Simulation summary

## CePt2Zn3 [P6/mmm, #191]
DFT-LDA results
magnetic moment: 0.09 μB per atom

## CrRh6Pt [P4/mmm, #123]
PBEsol+SOC results
magnetic moment: 0.08 μB per atom

## Mn4Co2GaSi [P-4m2, #115], (001) biaxial strain, ε∥ = +2.4%, ε⊥ = 0
MS-PBEl results
remark: doubtful
magnetic moment: 0.62 μB per atom

## Rb2FeO4 [Cmcm, #63], AFM stacking of FM (001) layers
AM05 results
magnetic moment: 0.00 μB per atom

## Mo2CrPdN [P4/mmm, #123]
HSE12s results
remark: doubtful
magnetic moment: 0.20 μB per atom

## LaY2Co4Pb2 [C2/m, #12]
DFT (PBEsol) results
magnetic moment: 0.15 μB per atom

## MnNiZn6 [Fm-3m, #225]
r2SCAN meta-GGA results
remark: not the ground state
magnetic moment: 0.33 μB per atom

## TaNb2MoCo8 [P3m1, #156]
r2SCAN meta-GGA results
magnetic moment: 1.22 μB per atom

## MnF2 [P4/nbm, #125]
HSE06 hybrid DFT results
magnetic moment: 0.00 μB per atom

## Gd2CuO4 [I4/mmm, #139]
LDA+U results
magnetic moment: 2.00 μB per atom

## TaCo4Cu [F-43m, #216], +3% (001) biaxial strain
BEEF-vdW results
remark: doubtful
magnetic moment: 0.54 μB per atom

## Ruddlesden–Popper Sr3Ru2O7 [I4/mmm, #139], -2.4% (001) biaxial strain
AM05 results
magnetic moment: 0.00 μB per atom

## SrMnSeO6 [P312, #149]
r2SCAN meta-GGA results
magnetic moment: 0.33 μB per atom

## hexagonal U3O8
LDA+U results
magnetic moment: 0.18 μB per atom

## FeCo2Ni2Pt [Cm, #8]
r2SCAN meta-GGA results
magnetic moment: 1.42 μB per atom

## FeV2TeS5 [Cm]
rVV10 results
magnetic moment: 0.23 μB per atom

## NiCu5Al4 [P3m1, #156]
DFT (PBEsol) results
magnetic moment: 0.02 μB per atom

## FePt3 [I4/mmm]
r²SCAN+SOC results
magnetic moment: 1.03 μB per atom
experimental value: Fe0.25Pt0.75 (alloy, Fm-3m): saturation moment per atom = 0.94 μB (4.2 K, magnetization)

## MoCrPt6 [P4/mmm, #123], +3% (100) biaxial strain
r2SCAN meta-GGA results
magnetic moment: 0.58 μB per atom

## FeRh4ZnPb2 [P4/mmm]
DFT-LDA results
magnetic moment: 0.48 μB per atom

## Mn2Co3GaS8 [R-3m, #166]
HISS results
remark: not the ground state
magnetic moment: 0.71 μB per atom

## KMnBr6 [R-3, #148]
r²SCAN+SOC results
magnetic moment: 0.35 μB per atom

## α-TeVO4, +0.5% (100) biaxial strain
HSEsol results
magnetic moment: 0.17 μB per atom

## Cr2Pd3Pt3 [Fmmm, #69], AFM stacking of FM (010) layers
DFT (PBEsol) results
magnetic moment: 0.00 μB per atom

## C10H22MnN4O16P4 [P-1, #2], at 5 GPa
rVV10 results
magnetic moment: 0.09 μB per atom

## Fe4PtNi [P6/mmm, #191], +2% (0001) biaxial strain
PBEsol+SOC results
magnetic moment: 1.51 μB per atom

## Mn4Co5 [I4/mmm, #139], under uniaxial strain of +3.6% in the [100] direction
optPBE-vdW results
magnetic moment: 2.30 μB per atom

## Nb4ZrFe5 [P4/mmm, #123], at 6 GPa
WC results
magnetic moment: 0.41 μB per atom

## KErO2 [R-3m, #166], under uniaxial strain of +0.8% in the [0001] direction
DFT (PBEsol) results
magnetic moment: 0.75 μB per atom

## Na2MnTeO6 [R3, #146], ferromagnetic order
HSE06 hybrid DFT results
magnetic moment: 0.30 μB per atom

## CrSnS2 [R-3m, #166], parallel spins
HISS results
magnetic moment: 0.75 μB per atom

## Co5Ni7 [Cmmm, #65]
HSE06 hybrid DFT results
magnetic moment: 1.29 μB per atom